## GaAs in R-3m, No. 166
GGA-PBEsol results
volume: 23.3 Å³/atom
expt.: GaAs (F-43m): volume 22.59 Å³/atom (diffraction)

## ScBiO2S in Cmcm
GGA-PBEsol results
volume: 15.8 Å³/atom

## Ir3Pd2Ni3Si4 in Pm
GGA-PBE results
volume: 13.1 Å³/atom

## ZrTiGe2Si2 in C2
GGA-PBEsol results
volume: 15.9 Å³/atom